Calculated properties

| Compound | Space group | System | Functional | Remark | Result | experiment |
|---|---|---|---|---|---|---|
| ordered Sn0.5Ge0.5S0.5Te0.5 | R3m, #160 | neutral tellurium monovacancy, 28-atom cell | r2SCAN+rVV10 | - | average nearest-neighbor outward relaxation at the defect site -0.041 Å; displacement d_max of the most displaced host atom 0.725 Å | - |
| Al4As2BiSb | R3m, #160 | - | PBE+D3 | - | calculated band gap E_g 0.00 eV | - |
| AlInMgO4 | R3m, #160 | (11-20) face, 6.6 Å film | DFT-PBEsol | - | electron affinity 4.00 eV | - |
| EuGe2-type CaSi2 | P-3m1 | (11-20) surface, 7.8 Å film | DFT-PBEsol | - | surface energy σ 0.87 J/m^2 | - |
| Ni3Sb4Zr3 | I-43d, #220 | platinum incorporated on the nickel sublattice, 1 in 12 | DFT-r2SCAN | - | cell length a 9.128 Å; ⟨d⟩ from the doped site to its 8 NNs 2.751 Å; relative change in volume per atom 1.152 % | - |
| AlBP2 | C2/m, #12 | (100) face, 5.9 Å film | PBE+D3 | - | calculated band gap E_g 0.00 eV | - |
| orthorhombic plumbous chloride | - | (010) face, 9.0 Å film | DFT (LDA) | doubtful: it includes the strain energy of another functional's geometry | surface energy σ 0.41 J/m^2 | - |
| MnNi | R-3m, #166 | - | DFT-r2SCAN | doubtful | V/N 10.4 Å³/atom | MnNi (P4/mmm): volume = 11.89 Å³/atom (diffraction) |
| α-cristobalite silicon(IV) oxide | - | (001) face, 8.8 Å film | PW91 | doubtful: it includes the strain energy of another functional's geometry | surface energy σ 1.98 J/m^2 | SiO2 (amorphous): mean surface energy = 0.26 J/m² (296 K, total surface energy (enthalpy), heat of solution) |
| magnesium metasilicate | C2/m, #12 | (100) face, 20.7 Å film | DFT-PBE | doubtful: it includes the strain energy of another functional's geometry | surface energy σ 0.84 J/m^2 | - |
| CuInNa2P2 | P-4m2, #115 | (001) face, 14.2 Å film | PET-OMat-S (machine-learned potential) | - | surface energy σ 0.22 J/m^2 | - |
| Cd2HfO4 | Pbam, #55 | - | DFT-PBE | - | crystal density 8.229 g/cm³; average nearest-neighbor distance ⟨d_NN⟩ 2.145 Å; cell length a 5.570 Å; lattice parameter b 10.47 Å; lattice parameter c 3.233 Å; average bond length from Hf to its 6 closest atoms 2.107 Å | - |
| GeSc2Se2Te2 | R3m, #160 | - | DFT (LDA) | - | electronic DOS in a window of about ±0.4 eV centered on the Fermi energy 0.228 states/eV per atom | - |
| AsGa2InSb2 | P3m1, #156 | - | DFT-PBE | - | V/N 30.0 Å³/atom | - |
| La2Pd3Pt3 | P-4m2, #115 | neutral palladium monovacancy (next to 4 La, 4 Pd and 4 Pt), 32-atom cell | DFT (LDA) | doubtful: the average over energy may be far from the value at the Fermi level itself, and can even change the other way | electronic DOS in a window of about ±0.4 eV centered on the Fermi energy 0.368 states/eV per atom | - |
| beryllium | P6_3/mmc, #194 | neutral lattice vacancy, 72-atom cell, from the pure elements | MACE-MPA-0 (machine-learned potential) | - | energy of formation 0.84 eV | Be (hcp, P63/mmc): vacancy formation energy = 0.86 eV |